Computed values

With r2SCAN, we obtain for the manganese copper sulfide MnCu4S5 in I-4, no. 82 (remark: doubtful) a net moment of 0.23 μB/atom.
Calculations on Ta3Au5 intermetallic in P4/mmm, no. 123 with SevenNet-0 (machine-learned potential) (remark: without LO-TO splitting) yield a top optical phonon of 153 cm-1.
With MACE-MPA-0 (machine-learned potential), we obtain for the sodium tin chloride NaSnCl3 in Cm, no. 8 a lowest optical phonon at the zone centre (negative if imaginary) of 39.73 cm⁻¹.
With MACE-MPA-0 (machine-learned potential), we obtain for Lu6O6SeS2 in P-31m (remark: without LO-TO splitting) a top optical phonon of 475 cm-1.
With r2SCAN, we obtain for Hg2 Se4 Te1 Zn3 in Imm2, no. 44 (remark: doubtful: the gap is so narrow that the bands may be inverted) a mean electron mass of 0.04 m_e.
Calculations on the tantalum cobalt boride TaCo2B4 in Immm, no. 71 with r2SCAN yield a lattice constant a of 3.027 Å, a lattice constant b of 3.120 Å, a lattice constant c of 12.37 Å, a density of 9.722 g/cm³ and a mean distance to the nearest neighbour of 1.929 Å.
Calculations on Bi3 O2 S3 in I4/mmm, no. 139 with PET-OMAD-S+D3(BJ) (machine-learned potential) yield a volume of 19.6 Å³/atom. Measurements on it find a volume of 20.31 Å³/atom (diffraction).
Calculations on the indium gallium aluminum phosphide In2Ga3Al3P8 in P3m1, no. 156 with GW (G₀W₀@HSE06) yield a calculated band gap of 2.11 eV.
With PBEsol, we obtain for the tungsten niobium chromium nitride WNb2Cr2N5 in Imm2, no. 44 a density of states within about 0.2 eV of the Fermi level of 0.408 states/eV per atom, a spin polarisation near the Fermi level of 6.13 % and a largest spin moment on one atom of 2.139 μB.
With PBEsol, we obtain for Hf5Ni3 intermetallic in P4/mmm, no. 123 a volume of 16.9 Å³/atom.
Calculations on AgPtIn3 in P2/m with WC yield a density of states within about 0.2 eV of the Fermi level of 0.266 states/eV per atom.
Calculations on the lutetium manganese copper oxide LuMn4Cu3O12 in Im-3, no. 204 (at the lattice parameters of LuV4Cu3O12) with PBEsol yield a density of states within about 0.4 eV of the Fermi level of 0.298 states/eV per atom, a spin polarisation near the Fermi level of 37.51 % and a largest spin moment on one atom of 2.515 μB.
With GFN1-xTB (tight binding), we obtain for Ge3Si2C in P3m1 (+1% biaxial strain in the (10-10) plane) a volume of 20.0 Å³/atom.
With evGW0@r²SCAN, we obtain for Ba1 Br6 Ge1 in Fm-3m, no. 225 a calculated band gap of 3.60 eV.
With evGW0@r²SCAN, we obtain for C4H11NO2S in Pmn21 (+2.25% shear strain between [100] and [001]) a calculated smallest direct gap of 9.836 eV.
With HSE06, we obtain for the lead zirconium tin oxide PbZrSn2O7 in P2_1/m, no. 11 a mean distance from the Sn site to its 6 nearest neighbours of 2.071 Å.
With HSE06, we obtain for the titanium aluminum tantalum oxide TiAlTa2O8 in I-4, no. 82 (remark: doubtful: it includes the strain energy of another functional's geometry) an energy of formation of -2.99 eV/atom.
With r2SCAN, we obtain for MgAg2SnTe3Se in Cm (Cm order with 50% unlike pairs) a volume of 31.9 Å³/atom.
With LDA, we obtain for K2FeFCl4 in P4/mmm (remark: not the ground state; doubtful: it includes the strain energy of another functional's geometry) an energy of formation of -1.76 eV/atom.
With GW (G₀W₀@PBEsol), we obtain for ε-Fe (shear strain of +3.6% between the [11-20] and [1-100] directions) a density of states within about 0.2 eV of the Fermi level of 1.190 states/eV per atom and a mean Fermi velocity of 3.457 10⁵ m/s.
With HSE06+D3(BJ), we obtain for Bi2 O1 S2 in P4/nmm, no. 129 a mean electron mass of 0.20 m_e.
Calculations on the hafnium tantalum aluminum carbide HfTa2AlC4 in P1, no. 1 (ordered, space group P1, 50% unlike pairs) with r2SCAN yield a density of 11.48 g/cm³, a mean distance to the nearest neighbour of 2.196 Å, a lattice constant a of 5.459 Å, a lattice constant b of 6.315 Å and a lattice constant c of 6.318 Å.
With r²SCAN-L, we obtain for the zirconium molybdenum sulfide ZrMo2S8 in C2/m, no. 12 a calculated band gap of 0.00 eV.
Calculations on As1 Ga2 In3 P4 in I-4m2, no. 119 (at 1.5 gigapascals) with B1WC yield a calculated band gap of 1.49 eV.